First-principles data

* Rb3Ge3Br2ClI6 (space group Cm), +0.75% biaxial strain in the (001) plane: HSE06@PBE calculated band gap 0.94 eV
* Ge5C3 (space group P-43m), at the lattice parameters of Si5C3: PET-OMat-S (machine-learned potential) shear modulus (Hill average) 98.94 GPa, Young's modulus (Hill average) 259.3 GPa, elastic constant C11 323.0 GPa, elastic constant C12 180.7 GPa, elastic constant C44 123.4 GPa
* Co4NiSi10 (space group C2/m): PBEsol density of states within about 0.4 eV of the Fermi level 0.289 states/eV per atom
* Ga5Al3P4As4 (space group P1), on the lattice of In5Al3P4As4: r2SCAN calculated band gap 0.88 eV
* YLuTa2O8 (space group P2): PBEsol electron effective mass 1.75 m_e
* Ge6SeTe5 (space group Cm), under biaxial strain of +2% in the (001) plane: r2SCAN hole mass (harmonic mean over directions) 0.232 m_e, energy relative to the unstrained cell 3.286 meV/atom, mean in-plane stress, positive in tension 1.016 GPa
* YLuO3 (space group P-3m1): SevenNet-0 (machine-learned potential) lowest optical phonon at the zone centre (negative if imaginary) 61.46 cm⁻¹
* O3-LiMoO2: PBEsol lattice constant a 2.761 Å, lattice constant c 16.04 Å, density 6.349 g/cm³, mean distance to the nearest neighbour 2.065 Å [lab value: a = 2.866, c = 15.474 Å (neutron powder diffraction)]
* A-type Sc2O3, uniaxial [11-20] strain of +3.6%: rigid-ion Morse (force field) (remark: doubtful: it relaxed to a cell whose proportions differ from the given one's by over 8%) volume 11.9 Å³/atom [lab value: unstrained Sc2O3 (Ia-3): volume 11.92 Å³/atom (diffraction)]
* Hf2Zr2N3 (space group R3m), under biaxial strain of -2.25% in the (10-10) plane: PET-OMAD-S (machine-learned potential) energy relative to the unstrained cell 16.56 meV/atom, mean in-plane stress, positive in tension -9.390 GPa
* MgZnO2 (space group P3m1): LDA volume 11.5 Å³/atom
* HfZrO4 (space group Pmmn), +0.8% biaxial strain in the (001) plane: LDA lattice constant a 3.573 Å, lattice constant b 3.573 Å, lattice constant c 10.16 Å, density 8.548 g/cm³, mean distance to the nearest neighbour 2.070 Å, shortest distance from Hf to its first shell of neighbours 2.064 Å
* ordered Ga0.5Al0.5Bi (space group P-4m2), uniaxial [001] strain of +1%: PBE lowest optical phonon at the zone centre (negative if imaginary) 35.17 cm⁻¹
* HfNF (space group P-1), +1% biaxial strain in the (001) plane: HSE06@PBE calculated band gap 4.19 eV
* ZnInAlO4 (space group R3m): PBE lowest optical phonon at the zone centre (negative if imaginary) 91.86 cm⁻¹
* FeB-type TiSi (space group Pnma), +1% uniaxial strain along [100]: PBE longest distance from Si to its first shell of neighbours 2.784 Å, mean transverse strain -0.259 %
* BiTeI, sheet, +2% biaxial strain in its plane: PBEsol (remark: doubtful) ionization potential 5.98 eV
* 2H-PbI2, under biaxial strain of -2.4% in the (0001) plane: PBE+D3(BJ) hole mass (harmonic mean over directions) 0.638 m_e, energy relative to the unstrained cell 4.170 meV/atom, mean in-plane stress, positive in tension -0.684 GPa
* BePbAs2 (space group R3m): WC density of states within about 0.2 eV of the Fermi level 0.132 states/eV per atom
* Na2CuP (space group Cmcm), +2.4% [100] uniaxial strain, lateral dimensions fixed: PBEsol hole mass (harmonic mean over directions) 0.576 m_e, energy relative to the unstrained cell 2.384 meV/atom, uniaxial stress, positive in tension 1.692 GPa
* Ti2VCu3 (space group P3m1), at 8 gigapascals: PET-MAD-S 1.6 (machine-learned potential) volume 12.9 Å³/atom
* MgO (space group R-3m): PBEsol volume 9.4 Å³/atom [lab value: MgO (Fm-3m): volume 9.44 Å³/atom (diffraction)]
* GaAl4PAs4 (space group R3m): PBEsol (remark: doubtful) electron effective mass 0.10 m_e
* PbCdSnTe4 (space group R3m), -4.5% uniaxial strain along [0001]: rev-vdW-DF2 density of states within about 0.2 eV of the Fermi level 0.570 states/eV per atom